compound & symmetry & case & lab value & functional & remark & result \\
\hline
IrRh₂Al₃ & C2/m & - & - & PBEsol & doubtful & electronic density of states near the Fermi level (within about 0.4 eV) 0.283 states/eV per atom \\
Mo₂SSe₂Te & P3m1 & Sb_{Te} (site 2 of 2), sublattice concentration 1/6 & - & MACE-MPA-0+D3(BJ) (machine-learned potential) & - & substitution energy 0.5 eV \\
Ni₅AuZn₆ & Pmmm & Co_{Ni} (next to 4 Ni and 8 Zn), sublattice concentration 1/10 & - & PBE & - & electronic density of states near the Fermi level (within about 0.4 eV) 0.404 states/eV per atom \\
orthorhombic LaLuO₃(001) slab & - & 8.7 Å thick & - & PBE & - & ionisation energy 5.2 eV \\
In4AlP2As3 & R3m & (11-20) surface, 6.4 Å film & - & PET-OMat-S (machine-learned potential) & - & surface energy 0.5 J/m^2 \\
Be₂YTaSi₂ & P3̄m1 & - & - & PET-OMat-S (machine-learned potential) & - & Voigt–Reuss–Hill shear modulus 112.8 GPa; Hill Young's modulus EH 263.9 GPa; elastic constant C11 305.2 GPa; elastic constant C12 56.93 GPa; elastic constant C13 67.19 GPa; elastic constant C33 215.2 GPa \\
CuO(101) slab & P4₂/mmc & 7.7 Å thick & - & rev-vdW-DF2 & - & electronic density of states near the Fermi level (within about 0.2 eV) 0.693 states/eV per atom \\
LuAu3Al7 & R-3c & Li substituting for Au, 1 in 12 & - & PBE & - & electronic density of states near the Fermi level (within about 0.4 eV) 0.208 states/eV per atom \\
Ba₂CaMoO₆ & I4/m & V_{Mo} (q = 0), cell size N_atoms = 40 & - & r2SCAN & - & net μ_spin per cell 6 Bohr magnetons; highest spin moment of any atom 0.827 Bohr magnetons \\
CoFe & P2/c & (001) surface, 5.7 Å film & bulk CoFe (phase not stated): band gap 0 eV (metallic, no gap) & PBEsol & - & theoretical Eg 0.0 eV \\
quartz-type GaPO₄ & - & - & - & PBEsol & doubtful & direction-averaged hole mass mh (harmonic mean) 7.654 m_0 \\
ordered PdSi₀.₅Ge₀.₅(010) slab & Pmc2₁ & 18.5 Å thick & - & PBEsol & - & surface energy 1.8 J/m^2 \\
WMoS₂Se₂ & P6̄m2 & vanadium on the Mo site, sublattice concentration 1/4 & WMoS2Se2 (alloy, P63/mmc): optical gap 1.74 eV (nanostructure, UV-Vis absorbance) & PBE & - & theoretical max. energy gap near EF 0.716 eV; theoretical E_gap (HOMO-LUMO) 0.000 eV \\
YOI & P4/nmm & sheet, 1 layer & - & PBE+D3(BJ) & - & electron affinity 2.7 eV \\
wurtzite CuCl(101̄0) slab & - & 6.6 Å thick & - & PBE & - & surface energy 0.0 J/m^2 \\
HfTiMo₂Si₄ & Pm & Nᵢ (q = 0), cell size N_atoms = 32 & - & r2SCAN & - & largest atomic shift in the host crystal 0.424 Å \\